A15 V3Au (Pm-3n) (-2.4% biaxial strain in the (001) plane) was studied in OFR2, where its cell volume per atom equals 13.5 Å3/atom. In the lab, unstrained V3Au (Pm-3m) shows a volume of 15.57 Å³/atom (diffraction). monoclinic Pd3Si (C2/m, No. 12) was studied in DFT (PBEsol), where its cell volume per atom equals 14.1 Å3/atom. Within r²SCAN+SOC, tetragonal LaPdGe2Si (I4mm, No. 107) is found to have a cell volume per atom of 19.6 Å3/atom. triclinic MgHg3Zn2S2Se4 (P1, No. 1) was studied in PET-OMat-S+D3(BJ) (machine-learned potential), where its cell volume per atom equals 25.2 Å3/atom.